First-principles data

Task: estimate the PBEsol result for tetragonal Hg7Cu [I4/mmm].
Answer: volume 21.1 Å³/atom

When Li3N (P6/mmm) is measured, the volume is 11.36 Å³/atom (diffraction).
Task: estimate the WC result for Li3N [Pm-3m].
Answer: volume 15.0 Å³/atom

Q: What does CHGNet 0.3.0 (machine-learned potential) give for Pb3SnNb2O9 [P4/mmm] (at 1.5 GPa)?
A: The volume is 13.9 Å³/atom.

In the lab, Ni3Se4 (C2/m) shows a volume of 16.79 Å³/atom (diffraction).
Q: What does rev-vdW-DF2 give for rhombohedral Ni3Se4 [R-3m]?
A: The volume is 17.2 Å³/atom.

Experimentally, unstrained Ca4TiN4 (P-1) has a volume of 15.77 Å³/atom (diffraction).
Q: What does r2SCAN give for Ca4TiN4 [P-1] (-1% uniaxial strain along [001])?
A: The volume is 15.7 Å³/atom.

Q: What does r2SCAN+D3(BJ) give for Pt5Se6Te4 [P-3m1]?
A: The volume is 22.2 Å³/atom.

Task: estimate the GAM result for monoclinic MgCdScN [P2/m].
Answer: volume 18.9 Å³/atom

Q: What does PBEsol give for monoclinic TiSSe [Cc]?
A: The volume is 25.4 Å³/atom.

Q: What does r2SCAN give for orthorhombic Pd3ZnO6 [Cmmm]?
A: The volume is 11.0 Å³/atom.

Task: estimate the r2SCAN result for hexagonal Sc3C2Ge [P63/mmc] (ε_biax = -1.5% in the (11-20) plane).
Answer: volume 15.3 Å³/atom

Q: What does r2SCAN give for CoCuAl [I4mm]?
A: The volume is 11.6 Å³/atom.

Task: estimate the PBEsol result for monoclinic MnSeO5 [C2/c].
Answer: volume 12.1 Å³/atom